DFT results

| formula | symmetry | case | theory | remark | result | expt. |
|---|---|---|---|---|---|---|
| CdZn₃S₃Se | R3m, rhombohedral | uniaxial [0001] strain of -1.5% | HSE06@PBE | - | calculated smallest valence-to-conduction band gap at the same k-point 2.523 eV | - |
| SrPbZrTiO₆ | I-4, tetragonal | - | PBE | - | calculated smallest valence-to-conduction band gap at the same k-point 2.610 eV | - |
| t-zirconia | - | - | MACE-MPA-0 (machine-learned potential) | - | formation energy -3.49 eV per atom | ZrO2 (α, P21/c): formation enthalpy = -1094 kJ/mol (298 K) |
| vanadium disulfide (VS₂) | Pa-3, cubic | - | PBE+D3(BJ) | - | cell volume per atom 16.2 Å³/atom | - |
| SnGeSeTe | R3m | +2.25% shear strain between [0001] and [1-100] | PBE | - | directionally averaged hole effective mass (harmonic mean) 0.129 m_0; total energy per atom referenced to zero strain 1.134 meV atom⁻¹; shear stress σs 0.587 GPa | - |
| Nb2CAs MAX phase | P63/mmc | - | AM05 | - | mean density of states in a window of roughly ±0.2 eV centred on EF 0.369 states/eV per atom | - |
| ZrBeSi | P6₃/mmc, hexagonal | - | r²SCAN | - | lattice parameter a 3.727 Å; unit cell dimension c 7.249 Å; ρ 4.888 g/cm³; avg. NN distance rNN 2.372 Å; shortest Zr–X distance (X in the first shell) 2.813 Å; d_max from Zr to its first coordination shell 2.813 Å | a = 3.71, c = 7.19 Å (filled NiAs type, X-ray diffraction), density = 4.95 g/cm³ (filled NiAs type, X-ray diffraction) |
| NiAgIn | P3m1, trigonal | - | LDA | - | cell volume per atom 15.1 Å³/atom | - |
| CuTeMoO₆ | - | sheet | PBEsol | doubtful | directionally averaged hole effective mass (harmonic mean) 1.588 m_0 | - |
| MnTi₂SnO₆ | R3, rhombohedral | - | PBEsol | - | lattice parameter a 5.356 Å; unit cell dimension c 13.69 Å; ρ 5.352 g/cm³; avg. NN distance rNN 1.962 Å | - |
| Pt4GeSi | P-6m2 | - | MS2 | - | calculated energy gap 0.00 eV | - |
| HfZrN₂ | Pmmn, orthorhombic | - | PET-MAD-S 1.6 (machine-learned potential) | - | configurational energy (P-6m2 ordering taken as zero) 0.405 meV atom⁻¹ | - |
| cesium auride (CsAu) | Pm-3m, cubic | uniaxial [111] strain of -1.5% | LDA | without LO-TO splitting | top zone-centre optical mode 74 cm-1 | - |
| Ge5Si3 | P3m1 | - | HSE06 | - | calculated energy gap 0.85 eV | - |
| NaLiAs2F12 | R-3m | at 6 GPa | r²SCAN | - | calculated energy gap 5.99 eV | - |
| TiZrO4 | P-4m2 | - | HSE03 | - | calculated energy gap 3.61 eV | TiZrO4 (alloy, Pbcn): band gap = 3.65 eV (diffuse reflectance at room temperature) |
| Cu₂InAlO₄ | C2/m, monoclinic | biaxial ε∥ = +1%, (001) plane | r²SCAN | - | me* 0.53 m_0 | - |
| InAl₄P₅ | R3m, rhombohedral | uniaxial [0001] strain of -3% | PBEsol | - | calculated energy gap 1.09 eV | - |
| Fe3NiN | Pm-3m | +1.5% uniaxial strain along [110] | LDA | - | total DOS at the Fermi energy 1.418 states/eV per atom; spin polarisation near the Fermi level -42.33 %; largest local magnetic moment (spin contribution) 1.832 μ_B | - |
| AlGa₄As₅ | I-4, tetragonal | - | GFN1-xTB (tight binding) | - | ΘD (elastic) 275.6 K | - |
| Li2PdH4 | I4/mmm | - | r²SCAN | - | calculated smallest valence-to-conduction band gap at the same k-point 2.297 eV | - |
| MgCd₂Se₃ | I-4m2, tetragonal | - | LDA | - | formation energy -0.77 eV per atom | - |
| ZrTi2Cr2N5 | R3m | +3% uniaxial strain along [0001] | PBE | - | calculated energy gap 0.00 eV | - |
| ferroelectric LiTaO3 | R3c | -0.75% uniaxial strain along [11-20] | r²SCAN | without LO-TO splitting | top zone-centre optical mode 919 cm-1 | - |
| TiSiC₂ | P6₃mc, hexagonal | - | PET-OMat-S (machine-learned potential) | - | formation energy -0.10 eV per atom | - |
| NaAgCl₂ | P3m1, trigonal | - | PBEsol | - | cell volume per atom 21.1 Å³/atom | - |
| SnGeSb₄Te₈ | - | sheet | HSE06 | - | electron affinity 4.06 eV | - |
| NbCrSi | P-62m | - | LDA | - | mean density of states in a window of roughly ±0.2 eV centred on EF 0.515 states/eV per atom | - |
| Zr₂Mo₅CrN₈ | P2/m, monoclinic | at 3 gigapascals | r²SCAN | - | d_max from N to its first coordination shell 2.268 Å; volume strain εV -0.915 % | - |
| beta-tin nitride | P6₃/m, hexagonal | biaxial ε∥ = +3%, (0001) plane | PBEsol | - | cell volume per atom 17.3 Å³/atom | - |
| Ca₃Zr₂HfO₉ | P-3m1, trigonal | - | MACE-MPA-0 (machine-learned potential) | without LO-TO splitting | top zone-centre optical mode 857 cm-1 | - |
| HfSi₅N₈ | I-4, tetragonal | - | HSE06@PBE | - | calculated smallest valence-to-conduction band gap at the same k-point 4.840 eV | - |